We ran r²SCAN+U, quasi-harmonic to first order on Cr2TeO6 (P42/mnm) and found that its mean linear thermal expansion at 300 K by r2SCAN+U is 4.2 10⁻⁶/K, its mean linear thermal expansion from 300 to 1000 K by r2SCAN+U is 5.8 10⁻⁶/K, its mean Grüneisen parameter at 300 K by r2SCAN+U is 0.981 and its thermal pressure coefficient at 300 K by r2SCAN+U is 2.70 MPa/K. Experimentally, Cr2TeO6 (P42/mnm) has a linear thermal expansion coefficient of 4.79 10⁻⁶/K (powder, 295 to 973 K, high-temperature X-ray diffraction in vacuum).
We ran r²SCAN+rVV10 on Al1 Cu1 P2 S6 (No. 146) and found that its magnetic moment is 0.0 μB/atom.
We ran DFT-r2SCAN on Mo8 O10 Zn1 (No. 109) and found that its magnetic moment is 0.0 μB/atom.
We ran DFT-r2SCAN on Sr2Pd2Ge (Fdd2) and found that its volume is 24 Å³/atom.